Task: estimate the PBEsol+SOC result for LuAlO3 (#167).
Answer: calculated band gap 5.0 eV

Task: estimate the HISS+SOC result for ordered ZnS0.8Te0.2 (#160).
Answer: calculated band gap 1.2 eV

Q: What does r²SCAN give for Cu2In3 (#164) (on the lattice of Ni2In3)?
A: The calculated band gap is 0.0 eV.

Task: estimate the r²SCAN result for SrZnOTe (#186) (+1.5% biaxial strain in the (10-10) plane, other dimensions held).
Answer: calculated band gap 2.3 eV

Q: What does DD-PBE0 give for GaAl2P3 (#156) (at 2 GPa)?
A: The calculated band gap is 2.1 eV.

Task: estimate the DFT-LDA result for Th2NSbO (#156) (on the lattice of Th2NAsO) (remark: doubtful: the gap is so narrow that the bands may be crossed or inverted).
Answer: calculated band gap 0.1 eV

Q: What does r²SCAN give for Au2GeSiS4 (Fmm2)?
A: The calculated band gap is 1.2 eV.

Q: What does HSE give for ordered Mg0.8Zn0.2S (#87)?
A: The calculated band gap is 2.9 eV.

Q: What does revTPSS give for Pt4AgTi5 (Pmmm)?
A: The calculated band gap is 0.0 eV.

Q: What does PBEsol+SOC give for Hf3TiCN3 (#47)?
A: The calculated band gap is 0.0 eV.

Q: What does PBEsol+DMFT give for Mg2Ni3In (#166)?
A: The calculated band gap is 0.0 eV.

Task: estimate the SG4 result for TaNiCuSi2 (#119).
Answer: calculated band gap 0.0 eV

Q: What does revM06 give for ordered Sn0.125Si0.875 (#160) (-3% biaxial strain in the (0001) plane)?
A: The calculated band gap is 1.1 eV.

Task: estimate the GGA-PBEsol result for Y2Co4SiGeAs2 (Amm2).
Answer: calculated band gap 0.0 eV

Q: What does DD-RSH-CAM+SOC give for Ga4NAs2P (I-42m)?
A: The calculated band gap is 0.8 eV.

Task: estimate the RS-DDH result for AlP (P42/mnm) (+3% biaxial strain in the (100) plane, other dimensions held).
Answer: calculated band gap 2.5 eV
As measured, unstrained AlP (F-43m) has a band gap of 2.5 eV (0 K).

Q: What does vdW-DF3-opt1 give for Ca4ZnO5 (#79) (+3.6% shear strain between [001] and [110])?
A: The calculated band gap is 3.2 eV.

Task: estimate the r²SCAN result for rock-salt CdS (Fm-3m) (+1% uniaxial strain along [111]).
Answer: calculated band gap 0.7 eV
Measurements on unstrained CdS (wurtzite, P63mc) find a band gap of 2.5 eV (bulk).

Task: estimate the DD-RSH-CAM+SOC result for Sr2LaSbO6 (#12).
Answer: calculated band gap 7.0 eV

Q: What does GGA-PBEsol give for MgZnCd2Te4 (Amm2)?
A: The calculated band gap is 1.0 eV.

Q: What does HSE give for zinc-blende MgSe (F-43m) (+1.2% shear strain between [001] and [110])?
A: The calculated band gap is 3.6 eV.
When unstrained MgSe (zinc blende, F-43m) is measured, the band gap is 4.05 eV (300 K).

Q: What does GGA-PBEsol give for CuAu-ordered Ga0.5Al0.5As (#115)?
A: The calculated band gap is 1.0 eV.

Task: estimate the DD-RSH-CAM result for monoclinic Ba2BiTaO6.
Answer: calculated band gap 4.3 eV
As measured, Ba2BiTaO6 (R-3) has a band gap of 3.2 eV (film, 40 nm, optical absorption).

Q: What does HISS give for AlGe3C3N (Pm)?
A: The calculated band gap is 3.4 eV.